YScIn6 (space group P4/mmm); optB88-vdW; E_f: -0.32 eV atom⁻¹
BaCrF₆ (space group R3̄m, #166), +0.5% biaxial strain in the (0001) plane; r2SCAN; net spin moment: 0.25 Bohr magnetons per atom
SiSb2Te4 (space group R-3m); rev-vdW-DF2; GH: 26.56 GPa; Young's modulus (Voigt–Reuss–Hill average): 64.37 GPa; second-order elastic constant C11: 82.70 GPa; second-order elastic constant C12: 16.70 GPa; second-order elastic constant C13: 23.69 GPa; second-order elastic constant C33: 48.55 GPa
Mg₃Mn₃Se₄Te₂ (space group P3m1, #156); HSE12 (remark: not the ground state); net spin moment: 1.25 Bohr magnetons per atom
Ba₂YK₅S₆ (space group C2/m, #12); r2SCAN (remark: without LO-TO splitting); top zone-centre optical mode: 296 cm^-1
FeSi-type PtAl; r2SCAN; electron-phonon resistivity at 300 K: 22.7 μΩ·cm [measured: resistivity = 51 μΩ cm (cubic chiral B20 (FeSi type), single crystal, 300 K, electrical transport)]
SrZrPbO5 (space group P-1); r2SCAN; E_f: -2.53 eV atom⁻¹
CsLiZnF6 (space group P312); PET-MAD-S 1.6 (machine-learned potential); E_f: -2.18 eV atom⁻¹
ZnGa₂SiN₄ (space group I4̄2m, #121); M06; calculated smallest valence-to-conduction band gap at the same k-point: 4.626 eV
MgRuCuSn (space group F4̄3m, #216); r2SCAN; mass density: 8.188 g/cm3; ⟨dNN⟩: 2.726 angstrom; lattice parameter along the a axis: 6.296 angstrom; average nearest-neighbor distance at the 8-coordinate Ru site: 2.726 angstrom
C₅Ge₂Si₃ (space group Imm2, #44); LDA; mean density of states in a window of roughly ±0.2 eV centred on EF: 0.301 states/eV per atom
AuAgIn (space group P4/nmm, #129); PET-OMat-S (machine-learned potential); cell volume per atom: 20.0 Å^3/atom
TiPtAl₂ (space group P4/mmm, #123); EAM (force field) (remark: doubtful: it relaxed to a cell whose proportions differ from the given one's by over 8%); incompressibility: 125 GPa
Nb2GaC MAX phase (space group P63/mmc); vdW-DF2; E_f: -0.46 eV atom⁻¹
Zr₂SnS₅Se (space group P3m1, #156), at 3 GPa; HSE12s; calculated smallest valence-to-conduction band gap at the same k-point: 1.891 eV
Rb₃Ag₂I₅ (space group Immm, #71); HSEsol; calculated band gap: 3.02 eV